Simulation summary

GGA-PBEsol predicts that rhombohedral MgPb2S5Sn2 (space group R3m, #160) (external pressure of 4 GPa) has a V/N of 22.0 A^3/atom.
rigid-ion Morse (force field) predicts that triclinic Mg2O7SrTi2 (space group P1, #1) has a V/N of 11.4 A^3/atom.
PET-MAD-S 1.6 (machine-learned potential) predicts that tetragonal SbScV (space group I4/mmm, #139) has a V/N of 19.6 A^3/atom.
MACE-MPA-0 (machine-learned potential) gives tetragonal CrNi6P (space group P4/mmm, #123) a V/N of 11.0 A^3/atom.
GGA-PBEsol predicts that tetragonal Hf2NOZr6 (space group P4/mmm, #123) (P4/mmm chemical order, 33% hetero-pairs) has a V/N of 18.1 A^3/atom.
r²SCAN predicts that B11 AuTi (-1.6% uniaxial deformation along [001]) has a V/N of 16.8 A^3/atom. Experiment gives unstrained AuTi (Pm-3m) a volume of 17.23 Å³/atom (diffraction).
GGA-PBEsol gives tetragonal Au4Ti (space group I4/m, #87) (+3% uniaxial deformation along [110]) a V/N of 16.6 A^3/atom.
GGA-PBEsol gives orthorhombic Cs3KO6Rb2 (space group Imm2, #44) a V/N of 23.3 A^3/atom.
GGA-PBEsol predicts that tetragonal Co6NiPt (space group P4/nmm, #129) has a V/N of 11.0 A^3/atom.
GGA-PBEsol gives YWN3 (space group C2/m) a V/N of 14.1 A^3/atom.
GGA-PBEsol predicts that orthorhombic Be3CdS3Se (space group Amm2, #38) has a V/N of 17.4 A^3/atom.
rev-vdW-DF2 gives beta-cristobalite-type GeO2 (space group I-42d) a V/N of 15.9 A^3/atom. When GeO2 (P42/mnm) is measured, the volume is 9.20 Å³/atom (diffraction).